HSE gives the neutral O vacancy (next to 1 Nb and 1 Sc) in Ba4Nb3O12Sc (Im-3m, No. 229) (40-site supercell, all Δμ = 0 relative to the elemental phases) (remark: doubtful: it includes the strain energy of another functional's geometry) an E_f of 6.45 eV.
HSE gives O on the N site in GaN2Ti7 (Fm-3m, No. 225) (site fraction 1/8) (remark: doubtful: it includes the strain energy of another functional's geometry) a ΔE_sub of -1.64 eV.
HSE gives Cl on the C site in CLu3Tl (Pm-3m, No. 221) (site fraction 1/8) a ΔE_sub of 0.51 eV.
r2SCAN+SOC gives Al on the Si site (site 1 of 3) in NbSi6Ti5 (Immm, No. 71) (site fraction 1/12) a density of states N(E) averaged over approximately E_F ± 0.4 eV of 0.538 states/eV per atom.
vdW-DF2 gives a neutral S vacancy (site 4 of 5) in Sn4PtS10 (P-3m1) (45-atom cell, from the pure elements) (remark: doubtful: it includes the strain energy of another functional's geometry) an E_f of 0.94 eV.
PET-OMat-S (machine-learned potential) predicts that a neutral Au vacancy (4-fold site) in AuTeSe (P2/c) (24-atom cell, from the pure elements) has an E_f of 0.70 eV.
r²SCAN predicts that Ta3NbSe3S3 (Pm) has a bulk modulus K of 77 GPa.
HSE gives Cd on the Zn site (8-fold site) in GePd4SnZn2 (P4/mmm, No. 123) (site fraction 1/8) a ΔE_sub of 0.51 eV.
MVS gives the (11-20) surface of CaYTeSe (R3m) (8.4 Å film) a density of states N(E) averaged over approximately E_F ± 0.2 eV of 0.530 states/eV per atom.
optB88-vdW predicts that D019 Fe3Ga has a density of states N(E) averaged over approximately E_F ± 0.4 eV of 0.864 states/eV per atom, a spin polarization around the Fermi energy of 1.45 % and a largest atomic spin magnetic moment of 2.086 Bohr magnetons. Experimentally, Fe3Ga (Fm-3m) has an ordered moment of 2.5 μB (for Fe).
GGA-PBEsol gives RuZr5 (110) (P4/mmm, No. 123) (thickness t = 4.6 Å) a work function of 3.94 eV.
r²SCAN predicts that the neutral Cu vacancy in Ag6Cu (I4/mmm, No. 139) (copper-rich, 35 atoms/cell) has an E_f of 0.42 eV.
HSE predicts that SSeZr (010) (Pnma, No. 62) (thickness t = 3.8 Å) has a calculated bandgap energy of 2.40 eV. Measurements on SSeZr (P-3m1) find a band gap of 1.46 eV (single crystal, n-type, approximate).
HSE predicts that Co2Ge2ScZn (11-20) (P-3m1, No. 164) (thickness t = 5.9 Å) (remark: doubtful: it includes the strain energy of another functional's geometry) has a γ_surf of 1.71 J/m2.
OFR2 gives dicobalt boride (Co2B) (I4/mcm, No. 140) a density of states N(E) averaged over approximately E_F ± 0.4 eV of 0.932 states/eV per atom, a spin polarization around the Fermi energy of -50.75 % and a largest atomic spin magnetic moment of 1.110 Bohr magnetons. In experiments on it, the ordered moment is 0.764 μB (for Co, saturation magnetization).
r2SCAN+SOC predicts that Cd on the Ag site in AgAu2 (I4/mmm, No. 139) (site fraction 1/9) (remark: doubtful: it includes the strain energy of another functional's geometry) has a ΔE_sub of -0.32 eV.